Calculated properties

N₃Cl in Cmc2₁, at 2 GPa by r2SCAN meta-GGA -> electron effective mass 1.37 mₑ
FeCoAl in I4mm by BEEF-vdW -> net magnetization 1.15 μB/atom
TeS₂ in P2₁2₁2₁ by HSE06+D3(BJ) -> volume per atom 25.4 Å3/atom
C₅H₈Se₃ in C2/c by r2SCAN+D3(BJ) -> volume per atom 12.9 Å3/atom
B₂S₂O₉ in C2, at 3 GPa by PBEsol+D3(BJ) -> hole effective mass (harmonic mean over directions) 2.441 mₑ
MnTe₅F in P-1 by SCAN+rVV10 (remark: doubtful: it includes the strain energy of another functional's geometry) -> formation energy -0.55 eV/atom
Te₂AsPCl₂ in Cm by PET-MAD-S 1.6+D3(BJ) (machine-learned potential) (remark: without LO-TO splitting) -> maximum zone-center phonon frequency (no LO-TO splitting) 324 cm^-1
Cs₂Cd₂PBi in P4mm by TM -> N(E) within ~0.2 eV of E_F 0.071 states/eV per atom
Ca2MnO3Br in P4/nmm by PBEsol+DMFT (remark: not the ground state) -> largest local d moment surviving at long times in the paramagnet 3.813 Bohr magnetons, max. instantaneous d moment 3.901 Bohr magnetons
InAsSSe₂ in P3m1 by rev-vdW-DF2 (remark: doubtful) -> hole effective mass (harmonic mean over directions) 0.581 mₑ
Ti₂MoGe₂Si₄ in C222, +1.5% isotropic strain within the (100) plane by r2SCAN meta-GGA -> first-shell Ge bond distance (max.) 2.799 angstrom, strain along the (100) plane normal -0.548 %
V₃Ag₂ in I4/mmm by HISS -> calculated electronic band gap 0.00 eV
RbPbRhF6 in F-43m, at 6 GPa by PBEsol+DMFT -> largest local d moment surviving at long times in the paramagnet 0.027 Bohr magnetons, max. instantaneous d moment 0.823 Bohr magnetons
HfVAl₂N₂ in Amm2 by DFT-LDA -> calculated electronic band gap 0.00 eV
MgHgGe₂P₄ in I-4, uniaxial [001] strain of +2.4% by HSE06 hybrid DFT -> mean transverse strain ε_trans -0.795 %
TiCoCu in I4mm, +0.8% isotropic strain within the (001) plane by r2SCAN-L -> N(E) within ~0.2 eV of E_F 0.704 states/eV per atom, mean carrier speed at the Fermi energy 2.307 10⁵ m/s, spin polarization near the Fermi level -40.43 %, maximum spin magnetic moment on a single atom 0.809 Bohr magnetons
NaP₃O₈ in C2/m by DD-r2SCANH -> calculated electronic band gap 9.08 eV
MoFe3B4 in P-1 by r2SCAN meta-GGA -> density ρ 7.091 g/cm^3, mean nearest-neighbour (NN) spacing 1.980 angstrom, length of lattice vector a 5.171 angstrom, cell parameter along the b axis 5.184 angstrom, lattice parameter c 6.406 angstrom
MnCo2Ni in P4/mmm by r2SCAN meta-GGA (remark: doubtful: it relaxed to a cell whose proportions differ from the given one's by over 8%) -> net magnetization 1.95 μB/atom
In2W3O12 in Pbcn by CHGNet 0.3.0 (machine-learned potential) -> volume per atom 19.8 Å3/atom; vs experiment: volume 18.38 Å³/atom (diffraction)
Ti₂AlC MAX phase, uniaxial [1-100] strain of -1% by r2SCAN meta-GGA -> length of lattice vector a 3.033 angstrom, lattice parameter c 13.74 angstrom, density ρ 4.063 g/cm^3, mean nearest-neighbour (NN) spacing 2.289 angstrom, min. C–1NN distance 2.091 angstrom, first-shell C bond distance (max.) 2.102 angstrom; vs experiment: unstrained Ti2AlC (211 MAX phase, P63/mmc): density 4.1 g/cm³; unstrained Ti2AlC (MAX phase, P63/mmc): a = 3.04, c = 13.6 Å
MnNi₇ in I4/mmm by r2SCAN meta-GGA (remark: doubtful: it includes the strain energy of another functional's geometry) -> formation energy -0.10 eV/atom
CaCrF₆ in R-3m by HSE06 hybrid DFT (remark: doubtful: the run may have ended in a false, metastable or unconverged electronic or spin state) -> calculated electronic band gap 0.00 eV
TiHfZrTaSe₈ in Cm, at 2 GPa by r2SCAN+D3(BJ) -> volume per atom 22.4 Å3/atom
K₂BaIrO₄ in I-4m2 by optB88-vdW (remark: doubtful: it includes the strain energy of another functional's geometry) -> formation energy -1.92 eV/atom
Ag₇Cu in I4/mmm by SevenNet-l3i5 (machine-learned potential) -> volume per atom 17.3 Å3/atom
VO₂ in Fm-3m by vdW-DF2 -> single-crystal elastic constant C12 93.03 GPa, single-crystal elastic constant C44 53.71 GPa, maximum spin magnetic moment on a single atom 1.104 Bohr magnetons, Poisson's ratio (Hill) 0.319, longitudinal sound speed in the polycrystalline material 8.636 km/s, transverse elastic wave velocity in the polycrystal 4.457 km/s
HgBiP in R3m by SevenNet-0 (machine-learned potential) (remark: doubtful: it relaxed to a cell whose proportions differ from the given one's by over 8%) -> bulk elastic modulus 24 GPa
TaNbW2Si4C8 in Cm by PET-OMAD-S (machine-learned potential) -> formation energy 0.12 eV/atom
ψ-Au₃In₂ by DFT-LDA -> N(E) within ~0.2 eV of E_F 0.282 states/eV per atom
Sr₃SiN₃ in R-3 by r2SCAN meta-GGA -> formation energy -1.08 eV/atom
AuCrS2 in P2/c by r2SCAN meta-GGA (remark: not the ground state) -> electron effective mass 0.29 mₑ